monoclinic NaC6O2Br4 [P21/c] by r2SCAN+rVV10 → hole effective mass along b 1.9 m_0, valence-band hole effective mass at an angle of 5° to a 9.6 m_0
tetragonal BaMgRhAl2 [P4/mmm] by r2SCAN → avg. Bader vol. (Ba) 29.1 Å³, avg. Bader vol. (Mg) 9.3 Å³, avg. Bader vol. (Rh) 46.7 Å³, avg. Bader vol. (Al) 16.4 Å³
CaNbGe3 [P63/mmc] by r2SCAN → wavelength at the reflectance minimum 400 nm, R at the reflectance dip 48 %
orthorhombic K2Fe2O(AsO4)2 [Pnma] by HSE06 → calculated smallest direct gap 2.93 eV
SbP2O7 [P21/c] by r2SCAN shifted to the HSE06 gap → direct absorption onset at α = 1 μm⁻¹ 4.36 eV, calculated absorption onset energy minus bandgap 0.14 eV, direct absorption onset at α = 10 μm⁻¹ 6.21 eV, α_dir(589 nm) 0.00 per μm, ideal solar cell efficiency η (thickness L = 0.5 μm, direct absorption) 0.0 %
ZnCr2Se4 [Fd-3m] by r2SCAN → bandgap pressure coefficient αP -32.3 meV/GPa, calculated ∂Eg/∂(ln V) 2.54 eV, calculated V(∂Eg^dir/∂V) 3.00 eV, d ln M/d ln V 0.45, hydrostatic bulk modulus 78.5 GPa [experiment: bulk modulus = 74.2 GPa (powder, 300 K, synchrotron XRD in diamond anvil cell)]
monoclinic Na3LiTh2S6 [C2/m] by r2SCAN → formation energy -1.9 eV per atom
monoclinic CsCoF3 [C2/m] by HSE06 → calculated band gap Eg 4.8 eV
Sr2MgIr4Ge3 [P-4m2] by r2SCAN (remark: metallic, and in good metals electrons carry most of the heat) → bulk-to-shear modulus ratio 2.37, longitudinal wave speed cL 4.40 km s⁻¹, S-wave velocity VS 2.29 km s⁻¹, average acoustic velocity 2.56 km s⁻¹, ΘD 286 K, κ_min 0.70 W/(m·K)
HfTi2NbN4 [P2/m] by r2SCAN → real permittivity ε′ at 633 nm -14, imaginary dielectric function ε2(633 nm) 3.9
trigonal CaZnSbH [P3m1] by r2SCAN → density of states effective mass for electrons 1.1 m_0, effective density of states at the conduction band edge at 300 K 2.9e+19 per cm³, energy difference between the first and second conduction bands 0.68 eV, valence-band hole effective mass 0.29 m_0, DOS effective mass m*_DOS (holes) 0.55 m_0, valence band effective density of states Nv at 300 K 1e+19 per cm³
monoclinic Y8RhGa2 [C2/m] by r2SCAN → average net Bader charge per Y atom 1.00 e, average net Bader charge per Rh atom -3.12 e, average net Bader charge per Ga atom -2.44 e